Formula & Symmetry & System & Theory & Remark & Result & experiment \\
\hline
VF5 & Cc & at 0.5 GPa & rVV10 & - & lowest zone-centre optic mode frequency (negative when imaginary) 12.13 cm-1 & - \\
Pt4Pd5Au3 & Cm & - & HSE12 & - & electronic density of states near the Fermi level (within about 0.4 eV) 0.691 states/eV per atom & - \\
Mg2HgZnSe4 & I-42m & - & HISS+SOC & - & me* 0.17 m₀ & - \\
RbKO6 & C2/m & - & DFT (LDA) & - & electronic density of states near the Fermi level (within about 0.2 eV) 1.529 states/eV per atom & - \\
In3GaP4 & P3m1 & - & DFT-HSE06 & - & calculated lowest direct bandgap 1.311 eV & In0.75Ga0.25P (P63mc): band gap = 1.6 eV (nanostructure, 10 K, photoluminescence assigned to band-to-band emission) \\
beta-dimagnesium silicide & - & ε_biax = +1% in the (001) plane & DFT-HSE06 & - & cell volume per atom 21 A^3/atom & unstrained Mg2Si (Fm-3m): volume = 21.34 Å³/atom (diffraction) \\
In3AlBi4 & P-4m2 & - & r2SCAN+D4+SOC & - & formation enthalpy 0.0 eV/atom & - \\
Ru3Pt2Ni & P4/mmm & - & DFT-PBEsol & without LO-TO splitting & highest Γ-point phonon frequency 252 cm-1 & - \\
Mg2Cd2STe3 & Cm & - & TM & - & cell volume per atom 31 A^3/atom & - \\
LiBa2CuO4 & P4/mmm & - & optB88-vdW & - & isotropic shear modulus μ (Hill approximation) 39.10 GPa; VRH-averaged elastic modulus E 102.1 GPa; C11 176.3 GPa; C12 32.00 GPa; C13 50.29 GPa; C33 172.5 GPa & - \\
Ga4AsSb3 & I-42m & - & DFT-PBEsol & without LO-TO splitting & highest Γ-point phonon frequency 240 cm-1 & - \\
MnAl & Pm-3m & +2% biaxial strain in the (111) plane, other dimensions held & DFT-HSE06 & - & lowest zone-centre optic mode frequency (negative when imaginary) 258.9 cm-1 & - \\
hcp Co & P63/mmc & -2% uniaxial strain along [1-100] & DFT-r2SCAN & - & electronic density of states near the Fermi level (within about 0.2 eV) 0.782 states/eV per atom; spin polarization around the Fermi energy -67.97 %; maximum atom-resolved spin moment 1.839 μB; strain energy 2.349 meV atom⁻¹; tension-positive uniaxial stress -3.162 GPa & unstrained Co (P63/mmc): ordered moment = 1.71 μB (powder, for Co) \\
Ta4MoC4 & I4/m & - & DFT-HSE06 & - & formation enthalpy -0.7 eV/atom & - \\
HgMg3STe3 & C2 & on the lattice of HgMn3STe3 & DFT-r2SCAN & doubtful & maximum zone-centre phonon frequency ω_max of the modelled cell 350.2 cm-1 & - \\
In2GaAlAs3P & Cm & - & DFT-r2SCAN & - & formation enthalpy -0.5 eV/atom & - \\
NaMgZnBO3Br2 & R3 & - & DFT-r2SCAN & without LO-TO splitting & highest Γ-point phonon frequency 1283 cm-1 & - \\
Sn3GeSi6 & R3m & - & DFT-PBEsol & - & bulk modulus 67 GPa & - \\
SnPtS2TeSe & C2/m & +2.4% uniaxial strain along [010], other dimensions held & r2SCAN+D3(BJ) & - & strain energy 5.356 meV atom⁻¹; tension-positive uniaxial stress 2.931 GPa & - \\
iron monoboride & Cmcm & ε_biax = +2.4% in the (001) plane, all other strains zero & DFT-r2SCAN & - & magnetic moment per atom 1.0 Bohr magnetons per atom & unstrained FeB (FeB type, Pnma): saturation moment per atom = 0.56 μB (bulk magnetic measurements) \\
Hf2ZrIn & P4/mmm & - & DFT-r2SCAN & - & theoretical density 10.44 g/cc; average nearest-neighbor distance 3.135 angstrom; unit cell dimension a 3.135 angstrom; c lattice constant 9.111 angstrom; mean bond length between the Hf site and its 12 nearest neighbours 3.164 angstrom & - \\
YGaCO & R-3m & - & SevenNet-l3i5+D3(BJ) (machine-learned potential) & - & C44 76.38 GPa; Poisson's ratio from the Hill-averaged bulk and shear moduli 0.277; isotropic aggregate VP 6.677 km/s; vt (polycrystal) 3.711 km/s; θD from the mean sound velocity 515.7 K & - \\
HfMoSi2C4 & P3m1 & +1% biaxial strain in the (0001) plane & SevenNet-l3i5 (machine-learned potential) & - & cell volume per atom 13 A^3/atom & - \\
Mg4ZnTe5 & R3m & - & TASK & - & calculated lowest direct bandgap 2.865 eV & - \\
ZrSSe & P2_1/m & ε_biax = +1.5% in the (100) plane, all other strains zero & rVV10 & - & lowest zone-centre optic mode frequency (negative when imaginary) 58.86 cm-1 & - \\
PtHgF6 & R-3 & - & DFT-PBEsol & - & formation enthalpy -1.4 eV/atom & - \\
In2GaN3 & I-4m2 & - & DFT-r2SCAN & - & lowest zone-centre optic mode frequency (negative when imaginary) 104.6 cm-1; average κL at 300 K 70.75 W/(m K); lattice thermal conductivity κ⊥ (normal to c) at 300 K 78.10 W/(m K); κL along the c axis at 300 K 56.03 W/(m K); direction-averaged lattice contribution to the thermal conductivity at 300 K with every element isotopically pure 73.19 W/(m K) & - \\
CuAlSiSe4 & I-4 & - & DFT-PBEsol & - & bulk modulus 48 GPa & - \\
MgMoNi2C & P4/mmm & - & DFT-PBEsol & - & cell volume per atom 12 A^3/atom & - \\
Al5N2Sb3 & Imm2 & - & PBEsol+D3(BJ) & - & electronic density of states near the Fermi level (within about 0.2 eV) 0.199 states/eV per atom & - \\
LaTiGaGe2 & I-4m2 & - & DFT-r2SCAN & - & formation enthalpy -0.6 eV/atom & - \\
CaTi2Ir3 & P4/mmm & - & DFT-r2SCAN & - & electronic density of states near the Fermi level (within about 0.2 eV) 0.493 states/eV per atom & - \\